Task: estimate the PBEsol result for lonsdaleite Ge.
Answer: volume 23.0 Å³ per atom
Experimentally, Ge (Fd-3m) has a volume of 22.63 Å³/atom (298 K, diffraction).

Q: What does PBE+U give for trigonal lanthanum copper chromium oxide (LaCuCr₃O₈) (space group P3m1)?
A: The volume is 12.6 Å³ per atom.

Q: What does PET-OMat-S (machine-learned potential) give for Cd2SSe (space group P3m1)?
A: The volume is 28.0 Å³ per atom.

Q: What does PBEsol give for cubic RuCaO₃?
A: The volume is 11.6 Å³ per atom.
When RuCaO3 (Pnma) is measured, the volume is 11.29 Å³/atom (diffraction).

Q: What does rVV10 give for monoclinic Hg₃SnSe₂Te₂ (space group Pm)?
A: The volume is 28.3 Å³ per atom.

Q: What does PBE give for MgZnO2 (space group P3m1) (at 5 GPa)?
A: The volume is 11.8 Å³ per atom.

Q: What does PW91 give for CdHgTe2 (space group P3m1)?
A: The volume is 36.5 Å³ per atom.

Task: estimate the PBEsol result for orthorhombic ordered NiGe₀.₅Si₀.₅ (space group Pmc2₁) (-0.5% biaxial strain in the (010) plane).
Answer: volume 12.4 Å³ per atom